1. wurtzite-stannite Cu₂CdGeS₄ (space group Pmn2₁), at the r2SCAN geometry: G0W0 from r2SCAN calculated lowest direct bandgap 1.63 eV; vs experimental value: band gap = 2.05 eV (orthorhombic wurtzite-like, quoted from earlier experiment)
2. calcium silver ruthenium oxide (Ca₂AgRuO₆) (space group R3): r2SCAN one-dimensional rms displacement of Ag atoms at 298 K 0.080 Å, one-dimensional rms displacement of Ca atoms at 298 K 0.096 Å, one-dimensional rms displacement of Ru atoms at 298 K 0.071 Å, one-dimensional rms displacement of O atoms at 298 K 0.096 Å
3. AuSn4Te5 (space group I4/mmm): r2SCAN+rVV10 main component Vzz of the EFG tensor at Au -4.12 ×10²¹ V/m², η of the EFG at Au 0.00, magnitude of the Au quadrupole coupling constant 54.5 MHz, highest zero-field quadrupole resonance frequency of the Au nuclei 27.3 MHz
4. lanthanum copper hafnium nitride (LaCuHf₂N₄) (space group Cmcm), vanadium at the Hf position, atomic chemical potentials pinned by the products of host decomposition: r2SCAN with HSE06 band edges formation energy in the +1 charge state with the Fermi level at the valence band maximum 1.32 eV, formation energy in the 0 charge state with the Fermi level at the valence band maximum 1.94 eV, formation energy in the -1 charge state with the Fermi level at the valence band maximum 3.17 eV
5. La₄IrPSe₂ (space group P2/m), 193Ir Mössbauer spectroscopy: r2SCAN+rVV10 electric quadrupole splitting at the iridium nucleus 5.56 mm/s, main component Vzz of the EFG tensor at Ir 35.8 ×10²¹ V/m², η of the EFG at Ir 0.22
6. thorium osmium iodide (Th₂OsI₂) (space group R3̄m), 189Os Mössbauer spectroscopy: r2SCAN+rVV10 quadrupolar coupling constant at the Os nucleus -12.62 mm/s, main component Vzz of the EFG tensor at Os -17.7 ×10²¹ V/m², η of the EFG at Os 0.00
7. strontium manganese tin oxide (Sr₂MnSnO₆) (space group Fm3̄m): r2SCAN with spin–orbit coupling mL(Mn) with spins along the c direction -0.019 μB, Mn orbital magnetic moment (spin quantization axis along a) -0.018 μB
8. α-NbO₂ (space group I4₁/a), S_O, Wyckoff site 16f, x = 0.12, y = 0.01, z = 0.26, optimal growth conditions for forming this defect: r2SCAN with HSE06 band edges (remark: further charges may be stable) formation energy in the 0 charge state with the Fermi level at the valence band maximum 2.30 eV
9. Sr2Co(BO3)2 (space group C2/m), at 300 K: r2SCAN+U 4ph percentage of the scattering rate of heat-carrying modes 7, percentage of lattice thermal conductivity from wave-like tunnelling 10
10. Tm₄O₄(BO₃)Cl (space group P2₁/c), N_O, Wyckoff 4e, fractional coordinates (0.27, 0.11, 0.96), defect formation energy minimized over allowed chemical potentials: r2SCAN with HSE06 band edges formation energy in the +2 charge state with the Fermi level at the valence band maximum 0.09 eV
11. rock-salt TbTe(100)/tetragonal K₂MgH₄(001) interface: r2SCAN+rVV10 with HSE06 band edges (remark: this method failed a lab check: a barrier's change between two metals on one substrate; 4f levels left out) Schottky barrier height for electrons 0.74 eV
12. silver manganese oxide (AgMnO₄) (space group P2₁/c), Mo_Mn, atomic chemical potentials pinned by the products of host decomposition: r2SCAN with HSE06 band edges formation energy in the +1 charge state with the Fermi level at the valence band maximum 1.38 eV, formation energy in the 0 charge state with the Fermi level at the valence band maximum 0.84 eV, formation energy in the -1 charge state with the Fermi level at the valence band maximum 1.01 eV